Computed values

Q: What does PBEsol give for Mn2PdNi5 (Pmmm)?
A: The magnetic moment is 1.2 μB/atom.

Q: What does PBE give for FePtNi6 (#63)?
A: The magnetic moment is 0.9 μB/atom.

Q: What does r2SCAN give for Mg3Fe9O16 (#21)?
A: The magnetic moment is 0.1 μB/atom.

Task: estimate the PBE+U result for Ag5NiF8 (R-3m).
Answer: magnetic moment 0.2 μB/atom

Q: What does PBEsol give for Mn2CoAgSb2 (#160) (at the lattice parameters of Mn2CoCuSb2)?
A: The magnetic moment is 1.3 μB/atom.

Q: What does PBE+U give for CoSiO3 (R-3)?
A: The magnetic moment is 0.0 μB/atom.

Task: estimate the PBE result for Ni5V2Ge5 (#63).
Answer: magnetic moment 0.0 μB/atom

Task: estimate the PBEsol result for lithium iron phosphate (#148) (+4.5% biaxial strain in (0001), no Poisson relaxation) (remark: not the ground state).
Answer: magnetic moment 0.0 μB/atom
In experiments on unstrained LiFePO4 (orthorhombic olivine, Pnma), the saturation moment per atom is 0.6286 μB (single crystal, in a saturating field, 5 K, pulsed-field magnetization).

Q: What does PBEsol give for TiF3 (R-3c) (on the lattice of InF3)?
A: The magnetic moment is 0.2 μB/atom.

Q: What does vdW-DF-cx give for 1T-chromium diselenide?
A: The magnetic moment is 0.7 μB/atom.

Q: What does PBEsol give for La3Mn3Al2C2 (#115) (under 4 GPa)?
A: The magnetic moment is 0.7 μB/atom.

Q: What does PBEsol give for Mn2FeNi (P4/mmm)?
A: The magnetic moment is 1.9 μB/atom.

Q: What does r2SCAN give for CaMn2Si4O12 (C2)?
A: The magnetic moment is 0.4 μB/atom.

Q: What does PBEsol give for RuH3 (#167)?
A: The magnetic moment is 0.0 μB/atom.

Q: What does PBE give for ordered Zr0.5Ti0.5Mo0.5W0.5O4 (#6)?
A: The magnetic moment is 0.2 μB/atom.

Task: estimate the optB86b-vdW result for Ta2RuCo (#123) (remark: not the ground state).
Answer: magnetic moment 0.3 μB/atom